orthorhombic scandium(III) selenide in Fddd / r²SCAN+rVV10 / shear modulus μ 37 GPa / tensile modulus 91 GPa
GdPdSn in Pnma / r²SCAN / mass per unit volume 9.42 g cm⁻³ / E_hull (compound itself excluded from the hull) -75 meV per atom / energy of cohesion 4.73 eV per atom / density of states at the Fermi level 0.50 per eV per atom
tetragonal GdFeNi4Si3 in P4/mmm / r²SCAN / mass per unit volume 7.40 g cm⁻³ / energy of cohesion 5.21 eV per atom / density of states at the Fermi level 0.42 per eV per atom
CdFe2S4 in I-42m / r²SCAN / V/N 22.1 Å³ per atom
orthorhombic SrFeN in Cmcm / r²SCAN / site magnetic moment (max.) 2.31 μB / saturation magnetic polarisation Js 0.00 T / E(lowest non-FM order) − E(FM) -16.8 meV per magnetic atom
tetragonal TlAgI2 in I4/mcm / PBE / magnetization M 0.00 μB/atom
tetragonal TaNi4Si2 in P42/mnm / r²SCAN / magnetization M 0.00 μB/atom
TlAgS2 in I-42d / r²SCAN+rVV10 / V/N 25.3 Å³ per atom
hexagonal Sc5ZnSb3 in P63/mcm / PBEsol / V/N 20.7 Å³ per atom
monoclinic iodosyl trifluoride in Cm / r²SCAN+rVV10 / mass per unit volume 4.45 g cm⁻³ / E_hull (compound itself excluded from the hull) 35 meV per atom / energy of cohesion 2.69 eV per atom
rhombohedral B7O9F3 in R3 / PBE / mass per unit volume 0.87 g cm⁻³ / energy of cohesion 6.43 eV per atom
orthorhombic potassium ferrite in P212121, transition: Néel / r²SCAN+U fit to orders, mean field / Néel temperature in the mean-field approximation from a fit to the energies of magnetic configurations 1313 K
monoclinic KMnO2 in P21/m / HSE06 / magnetization M 0.00 μB/atom
triclinic SbClF8 in P-1 / r²SCAN+rVV10 / V/N 14.0 Å³ per atom; vs expt.: volume = 15.63 Å³/atom (diffraction)
cubic K2Pb2Te3 in I213 / r²SCAN+rVV10 / heat of formation -0.79 eV per atom
hexagonal mercuric oxide / r²SCAN+rVV10 / heat of formation -0.45 eV per atom; vs expt.: formation enthalpy = -90.33 kJ/mol, or -0.4681 eV/atom (red, hexagonal, 298 K)
monoclinic Zr2Ta3Si4 in P21/c / r²SCAN / heat of formation -0.86 eV per atom
orthorhombic ThZnGa2 in Cmcm / r²SCAN / calculated Eg 0.00 eV
trigonal Cs2ThF6 in P-3m1 / HSE06 / calculated minimum direct band gap 8.57 eV / mass per unit volume 4.99 g cm⁻³ / E_hull (compound itself excluded from the hull) 52 meV per atom
rhombohedral TlCaI3 in R3c / DD-r²SCANH with spin-orbit coupling / calculated Eg 4.70 eV
tetragonal Ba2BiH in I4/mmm / r²SCAN+rVV10 / mass per unit volume 5.98 g cm⁻³ / E_hull (compound itself excluded from the hull) 308 meV per atom / energy of cohesion 3.08 eV per atom / density of states at the Fermi level 0.53 per eV per atom
Gd2Mg3Au5 in R-3m / r²SCAN+rVV10 / V/N 20.2 Å³ per atom
monoclinic cobalt monogermanide / r²SCAN / mass per unit volume 8.42 g cm⁻³ / E_hull (compound itself excluded from the hull) 58 meV per atom / energy of cohesion 4.35 eV per atom / density of states at the Fermi level 0.48 per eV per atom; vs expt.: density = 8.24 g/cm³ (Ni3Sn4 type, pycnometric)
AgNi2F6 in P21/c / a study of an altermagnet's splitting in HSE06 (with r²SCAN+U's k-mesh correction) / average altermagnetic spin splitting (HSE06) 0.030 eV
orthorhombic RbTaB2O6 in Pmn21 / r²SCAN / heat of formation -2.78 eV per atom
triclinic Ag6V2O7 in P1 / r²SCAN / V/N 14.5 Å³ per atom
tetragonal CuBS2 in I-42d / r²SCAN+rVV10 / heat of formation -0.47 eV per atom
Mn2FeSi in F-43m / r²SCAN / heat of formation -0.22 eV per atom
chalcopyrite AgAlS2 in I-42d / an optimally tuned hybrid (PBE-based) / tuned fraction of short-range exact exchange 32.2 % / mean-square spread of the Wannier orbital chosen for optimal tuning 2.02 Å²
titanite-type CaSi2O5 in C2/c / HSE06 / heat of formation -2.97 eV per atom; vs expt.: CaSi2O5 (P-1): formation enthalpy = -2483 kJ/mol (by high-temperature oxide melt calorimetry)
tetragonal SrMn2P2 in I4/mmm, transition: Néel / r²SCAN fit to orders, mean field / Néel temperature in the mean-field approximation from a fit to the energies of magnetic configurations 1630 K
cubic iron germanide / PBE / site magnetic moment (max.) 1.15 μB / saturation magnetic polarisation Js 0.48 T / magnitude of the spin polarization at the Fermi level 81 % / E(lowest non-FM order) − E(FM) 17 meV per magnetic atom; vs expt.: ordered moment = 1 μB (cubic B20, for Fe, quoted from earlier work), saturation moment per atom = 0.5 μB (cubic B20)